Calculated properties

Q: What does PET-MAD-S 1.6 (machine-learned potential) give for GeSi₁₁ (Cm, monoclinic)?
A: The θ_D from the mean sound velocity is 555.1 K.

Q: What does SCAN give for CoFe (Pm3̄m, cubic)?
A: The mean atomic volume is 11.2 Å³ per atom.
Experimentally, it has a volume of 11.66 Å³/atom (diffraction).

Q: What does PBEsol give for high-temperature V3O5 (C2/c) (-3% biaxial strain in the (001) plane, other dimensions held)?
A: The magnetic moment is 0.53 Bohr magnetons per atom.

Task: estimate the PBE0 result for hexagonal sodium phosphide.
Answer: calculated bandgap 1.79 eV

Task: estimate the PBE result for LiCaAlF₆ (LiCAF) (P3̄1c, trigonal) (+1% biaxial strain in the (0001) plane).
Answer: elastic strain energy 0.465 meV/atom and mean biaxial stress (tension positive) 1.047 GPa

Q: What does LDA (VWN) give for Mo₂Co (Fm3̄m, cubic)?
A: The calculated bandgap is 0.00 eV.

Q: What does LDA give for TiNbAl₂ (P3m1, trigonal)?
A: The density of states within about 0.4 eV of the Fermi energy is 0.867 states/eV per atom.

Task: estimate the PBE result for YAgO₂ (P6₃/mmc, hexagonal) (+1.2% biaxial strain in the (0001) plane).
Answer: strain perpendicular to the (0001) plane -0.697 %

Task: estimate the LDA result for GaAl5P3As3 (P3m1) (-1% biaxial strain in the (0001) plane).
Answer: mean atomic volume 20.8 Å³ per atom

Q: What does PBEsol give for rhombohedral germanium telluride (-1.6% biaxial strain in the (0001) plane)?
A: The strain perpendicular to the (0001) plane is 1.504 %.

Task: estimate the PBEsol result for Sr2TiMnO6 (Fm-3m) (remark: not the ground state; doubtful).
Answer: electron effective mass 0.53 m₀

Task: estimate the PBE result for AuCrTe₂ (P3̄m1, trigonal).
Answer: a-axis lattice constant 4.322 Å, c 5.901 Å, ρ_calc 8.770 g/cm3, avg. NN distance r_NN 2.847 Å, shortest Te–neighbor distance in the first coordination shell 2.812 Å and longest Te–X distance (X = first-shell neighbor) 2.993 Å